Benchmark for SrAl2(PO4)2F2 (P212121)

Volume
- lab: 11.41 Å³/atom (diffraction)
- calculated, r²SCAN: 11.42 Å³/atom